Crystal  Space group  System  Method  Result  observed
AuAg2 (10-11) surface  No. 164  7.2 Å thick layer  revPBE  average DOS within approximately ±0.2 eV of the Fermi level 0.344 states/eV per atom  -
RuTiO4 (010) surface  No. 65  13.3 Å thick layer  r²SCAN  average DOS within approximately ±0.2 eV of the Fermi level 0.314 states/eV per atom; spin polarization near the Fermi level -89.63 %; maximum local spin moment 1.132 μ_B  -
Fe3Ge  No. 221  -  GGA-PBE  average DOS within approximately ±0.2 eV of the Fermi level 0.707 states/eV per atom; spin polarization near the Fermi level -63.06 %; maximum local spin moment 2.140 μ_B  ordered moment = 2.2 μB (for Fe, magnetization and Mossbauer spectroscopy)
PtCuAl3  No. 156  -  GGA-PBE  average DOS within approximately ±0.2 eV of the Fermi level 0.202 states/eV per atom; Hill shear modulus 70.43 GPa; VRH-averaged elastic modulus E 177.7 GPa; elastic stiffness c11 204.9 GPa; elastic stiffness c12 83.43 GPa; elastic stiffness c13 65.69 GPa  -
LiMg2Sn (010) surface  No. 8  6.7 Å thick layer  GGA-PBEsol  average DOS within approximately ±0.2 eV of the Fermi level 0.314 states/eV per atom  -
VWSi4  Cmmm  (010) surface, 3.9 Å film  r²SCAN  average DOS within approximately ±0.2 eV of the Fermi level 1.081 states/eV per atom  -
TaNb2CN2  Immm  -  GGA-PBE  average DOS within approximately ±0.2 eV of the Fermi level 0.417 states/eV per atom  -
NiFe (11-20) surface  No. 166  8.7 Å thick layer  GGA-PBEsol  average DOS within approximately ±0.2 eV of the Fermi level 1.018 states/eV per atom; spin polarization near the Fermi level -66.57 %; maximum local spin moment 2.910 μ_B  -